First-principles data

Ca3Ni4Ga4 in I-43m / PBE / total magnetic moment per atom 0.0 μB/atom
Heusler Co2ZrSn in Fm-3m / r²SCAN / total magnetic moment per atom 0.5 μB/atom; vs measured: saturation moment per atom 0.4525 μB
DyNiC2 in Amm2 / PBE (remark: 4f moments left out) / total magnetic moment per atom 0.0 μB/atom
RbI2Cl in Pnma / PBE / total magnetic moment per atom 0.0 μB/atom
Li5MgSnBi in Pmm2 / HSE06 / total magnetic moment per atom 0.0 μB/atom
MnBe in P6_3/mmc / r²SCAN / total magnetic moment per atom 0.5 μB/atom
V3O5 in Cmcm / r²SCAN / total magnetic moment per atom 0.6 μB/atom
Ca2Pd2Zn in Immm / r²SCAN / total magnetic moment per atom 0.0 μB/atom